Computed values

Task: estimate the SOGGA result for In<sub>3</sub>PAsSb [Pm, monoclinic] (-2.4% strain applied along the [100] axis) (remark: doubtful).
Answer: extinction coefficient at 589 nm 1.515

Q: What does TASK give for Cd2Mg2SSe3 [P3m1]?
A: The theoretical VBM–CBM gap is 2.87 eV.

Q: What does AM05 give for CrCs<sub>3</sub>O<sub>8</sub> [I-42m, tetragonal]?
A: The mean atomic volume is 18.4 Å3/atom.

Q: What does CHGNet 0.3.0 (machine-learned potential) give for NdRbS<sub>2</sub> [R-3m, rhombohedral]?
A: The mean atomic volume is 30.0 Å3/atom.
As measured, it has a volume of 29.06 Å³/atom (293 K, diffraction).